Computed values

Q: What does GGA-PBEsol give for the (110) surface of Mg3TiNi4 (P4/mmm) (4.2 Å film)?
A: The electron work function is 3.6 eV.

Task: estimate the LDA result for Ni-site Al (site 5 of 6) in trigonal Co5Pt3Ni6 (P3m1) (x_Al = 16.7%).
Answer: electronic DOS in a window of about ±0.4 eV centered on the Fermi energy 1.343 states/eV per atom, spin polarization near EF -55.38 %, cell spin magnetic moment 11.29 μ_B and maximum atom-resolved spin moment 1.787 μ_B

Task: estimate the GGA-PBEsol result for a (0001)-oriented rhombohedral ordered W0.6Mo0.4 surface (R-3m) (4.5 Å thick film).
Answer: electronic DOS in a window of about ±0.2 eV centered on the Fermi energy 0.882 states/eV per atom

Task: estimate the GGA-PBEsol result for a (010)-cut slab of La2AgSi (~9 Å thick, indexed on the ordered crystal's axes, outermost Ag replaced by Li).
Answer: average distance from each atom to its closest neighbor 2.864 Å, distance between the outermost atomic planes 6.918 Å and shortest interatomic distance between a substituted site and the remainder of the film 2.806 Å

Task: estimate the HSE06 result for a (100)-oriented tetragonal Sr2ScO3Cl surface (P4/nmm) (8.1 Å thick film).
Answer: theoretical lowest direct band-gap energy E_dir 4.720 eV

Task: estimate the r2SCAN+SOC result for Hf2TaAg (Ama2).
Answer: electronic DOS in a window of about ±0.4 eV centered on the Fermi energy 0.733 states/eV per atom

Q: What does LDA give for Br-site Se in monoclinic WCl3Br (C2/m) (on 1 of 6 sublattice sites) (remark: doubtful: it includes the strain energy of another functional's geometry)?
A: The substitution energy E_sub is 1.3 eV.

Q: What does AM05 give for a neutral Be monovacancy in monoclinic BeCdHgTe3 (Cm) (36-atom supercell, referenced to the pure elements) (remark: doubtful: it includes the strain energy of another functional's geometry)?
A: The ΔEf is 1.5 eV.

Task: estimate the LDA result for a (100)-oriented orthorhombic TaWO4 surface (Pmn21) (8.3 Å thick film).
Answer: electronic DOS in a window of about ±0.2 eV centered on the Fermi energy 0.248 states/eV per atom

Task: estimate the HSE06+D3(BJ) result for Ta-site Pb in 1T-tantalum(IV) sulfide (on 1 of 18 sublattice sites).
Answer: substitution energy E_sub 4.1 eV

Task: estimate the HSE06 result for a neutral O monovacancy in monoclinic Cs2OsO2F4 (C2/m) (36-atom supercell, referenced to the pure elements) (remark: doubtful: it includes the strain energy of another functional's geometry).
Answer: ΔEf 2.5 eV

Task: estimate the HSE06 result for a (100)-oriented tetragonal Ca2AsH surface (P4/nmm) (8.7 Å thick film).
Answer: theoretical Eg 2.0 eV

Task: estimate the r²SCAN result for a (0001)-oriented trigonal Nb4Mo3Ru2 surface (P-3m1) (8.2 Å thick film).
Answer: electron work function 4.0 eV

Q: What does HSE06 give for Al-site Fe in chalcopyrite silver aluminium telluride (x_Fe = 10%)?
A: The theoretical largest Eg near the Fermi energy is 1.108 eV, the theoretical gap between the highest occupied and lowest unoccupied levels is 1.108 eV, the cell spin magnetic moment is 5 μ_B and the maximum atom-resolved spin moment is 3.842 μ_B.
When undoped AgAlTe2 (I-42d) is measured, the band gap is 2.3 eV.

Task: estimate the r2SCAN+SOC result for a neutral H interstitial in Ga6Al2N5As3 (P1) (32-atom cell).
Answer: electronic DOS in a window of about ±0.4 eV centered on the Fermi energy 0.099 states/eV per atom

Task: estimate the r²SCAN result for Bi-site Ge in tetragonal Ga2AsBi (I-42d) (x_Ge = 10%).
Answer: unit-cell parameter a 5.974 Å, cell length c 11.86 Å and ⟨dNN⟩ (dopant site, 4-fold coordination) 2.463 Å

Task: estimate the GGA-PBEsol result for a (110)-oriented tetragonal Zn2OS surface (I-42d) (5.2 Å thick film).
Answer: surface energy γ 0.7 J/m^2

Task: estimate the GGA-PBEsol result for Au substituting for Ag (10-fold site) in CaAg6Ga4 (P-6m2) (1 in 18).
Answer: electronic DOS in a window of about ±0.4 eV centered on the Fermi energy 0.358 states/eV per atom

Q: What does GGA-PBEsol give for Ta-site Ti in triclinic Zr2TaMoC4 (P1) (on 1 of 4 sublattice sites)?
A: The electronic DOS in a window of about ±0.4 eV centered on the Fermi energy is 0.360 states/eV per atom.

Task: estimate the rVV10 result for an atomically thin sheet of tetragonal TaSiTe (P4/nmm) (3 layers thick).
Answer: electronic DOS in a window of about ±0.2 eV centered on the Fermi energy 0.437 states/eV per atom

Q: What does rVV10 give for an atomically thin sheet of rhombohedral indium monoselenide (1 layer thick)?
A: The theoretical Eg is 1.3 eV.
Measurements on InSe (gamma, layered, R3m) find an optical gap of 1.9 eV (few layers, 2 layers, photoluminescence).

Task: estimate the r²SCAN result for Hf-site Zr (site 1 of 3) in rhombohedral Hf6TiN7 (R-3m) (x_Zr = 5.56%).
Answer: electronic DOS in a window of about ±0.4 eV centered on the Fermi energy 0.319 states/eV per atom

Task: estimate the r2SCAN+D3(BJ) result for a neutral Pt monovacancy (site 3 of 3) in trigonal HfPt3Se5Te3 (P3m1) (36-atom supercell, referenced to the pure elements).
Answer: ΔEf 2.8 eV

Q: What does r²SCAN give for an atomically thin sheet of monoclinic Ge3S2I2 (C2/m) (2 layers thick) (remark: doubtful)?
A: The directionally averaged hole effective mass (harmonic mean) is 0.141 m_e.